Calculated properties

Al2 Hf1 O6 Pb1 (Imm2, #44); DFT-PBE; calculated E$_{gap}$ 3.04 eV
Al1 P1, 2D slab; DFT-HSE06; CBM depth below vacuum 2.60 eV
Nb1 P1 (P$\bar{6}$m2, #187); DFT-PBEsol; atomic volume 15.6 Å³ per atom
Cu4 Nb1 Ti1 (F$\bar{4}$3m, #216), +2% biaxial strain in the (001) plane; DFT-PBE; average DOS within approximately ±0.2 eV of the Fermi level 1.667 states/eV per atom
B7 In1 N8 (Cmm2, #35), at 4 GPa; DFT (LDA); calculated minimum direct band gap 2.627 eV
HfZrN2 (Pmma), -3.6% biaxial strain in the (010) plane, other dimensions held; DFT-PBE; calculated E$_{gap}$ 0.00 eV
Ir1 Sb1 Te1 (Pca2$_1$, #29); DFT-PBEsol; softest optical mode frequency at q = 0 (negative if unstable) 90.47 cm^-1
In2 Ir1 Li1 (Fm$\bar{3}$m, #225); vdW-DF; atomic volume 18.4 Å³ per atom; vs experiment: volume 16.88 Å³/atom (diffraction)
Al1 La1 Nb2 O8 (Cm, #8); DFT-r2SCAN (remark: doubtful); m$_h$* (harmonic average over directions) 2.367 m_e
ordered GeS$_{0.5}$Se$_{0.5}$ (P4/mmm, #123); PET-OMat-S (machine-learned potential); B$_0$ 68 GPa
Co2 Ge2 La1 (I4/mmm, #139); PET-OMat-S (machine-learned potential); atomic volume 17.3 Å³ per atom
C2 Si1 W1 (Cm, #8), -0.5% uniaxial strain along [100]; DFT-r2SCAN; largest C–ligand distance in the first coordination shell 2.165 Å; average transverse strain 0.137 %
C2 Ge2 Si3 Ta1 (Cm, #8); MACE-MPA-0 (machine-learned potential); ΔH$_f$ 0.13 eV/atom
ordered WSe$_{1.5}$Te$_{0.5}$ (P3m1, #156), +2% biaxial strain in the (0001) plane; PBE+D3(BJ); ε$_⊥$ (normal to the (0001) plane) -0.782 %
Hf1 O8 Si2 Sn1 (I$\bar{4}$m2, #119); DFT (LDA); CBM effective mass 0.45 m_e
Nb2CS MAX phase (P63/mmc); DFT-PBE (remark: doubtful: it includes the strain energy of another functional's geometry); ΔH$_f$ -0.85 eV/atom
Ag1 S2 Sb1 (R3m, #160); DFT-r2SCAN; atomic volume 23.6 Å³ per atom; vs experiment: Ag1 S2 Sb1 (C2/c): volume 23.17 Å³/atom (diffraction)
α-PbO2-type GeO$_2$; DFT-PBE (remark: doubtful); ΔE relative to P3221 4.87 meV atom⁻¹
InGaNSb (R3m); DFT-r2SCAN; softest optical mode frequency at q = 0 (negative if unstable) 61.17 cm^-1
Pb1 S2 Sn1 (Pmm2, #25); CHGNet 0.3.0 (machine-learned potential) (remark: doubtful); softest optical mode frequency at q = 0 (negative if unstable) 29.66 cm^-1
Ba2 Cl1 P1 (R$\bar{3}$m, #166), +1.5% biaxial strain in the (10-10) plane; DFT-PBEsol; softest optical mode frequency at q = 0 (negative if unstable) 71.66 cm^-1
Pt4GeSi3 (Pmc21), +2% uniaxial strain along [010]; DFT-PBE; atomic volume 15.9 Å³ per atom
Bi2 O1 Si2 (I4/mmm, #139); PBE+D3(BJ); average DOS within approximately ±0.2 eV of the Fermi level 0.359 states/eV per atom
B2 C1 S1 (P3m1, #156); LAK; m$_h$* (harmonic average over directions) 0.514 m_e
K (Im$\bar{3}$m, #229); DFT-PBE; average DOS within approximately ±0.2 eV of the Fermi level 0.746 states/eV per atom; average v$_F$ 8.349 10⁵ m/s; Hill-averaged shear modulus G$_H$ 1.25 GPa; modulus of elasticity (Hill average) 3.35 GPa; C$_{11}$ 4.07 GPa; C$_{12}$ 3.39 GPa; vs experiment: shear modulus 1.3 GPa (bcc), Young's modulus 3.6 GPa (bcc), C11 3.7 GPa (300 K), C12 3.15 GPa (bcc, single crystal, 295 K, adiabatic)
Au1 Ni1 O2 (P6$_3$/mmc, #194), -1.5% uniaxial strain along [1-100]; DFT-PBEsol; unit-cell parameter a 2.896 Å; cell parameter along the c axis 12.08 Å; D$_{calc}$ 10.76 g/cm3; mean nearest-neighbor separation 1.956 Å; shortest Au–neighbor distance in the first coordination shell 2.050 Å; largest Au–ligand distance in the first coordination shell 2.050 Å
In3GaSe3S (P3m1), +4.5% shear strain between [1-100] and [0001]; DFT-HSE06; calculated minimum direct band gap 1.316 eV
alpha-NiS (P6$_3$/mmc, #194); DFT-PBE (remark: without LO-TO splitting); highest phonon wavenumber at q = 0 (without LO–TO splitting) 273 cm^-1; vs experiment: NiS (R3m): highest zone-centre phonon 370 cm⁻¹ (Raman)
Na7VO6 (R3); PBE+U; ΔH$_f$ -1.74 eV/atom
Al1 Ga5 P5 Sb1 (P3m1, #156); PET-OMat-S (machine-learned potential); ΔH$_f$ -0.36 eV/atom
Ga1 Ge2 Sb1 Te5 (P3m1, #156), -1.5% biaxial strain in the (0001) plane; DFT-r2SCAN; calculated E$_{gap}$ 0.00 eV
D03 Fe$_3$Ga, on the lattice of Fe3Al; DFT-PBE; magnetic moment 1.52 μB/atom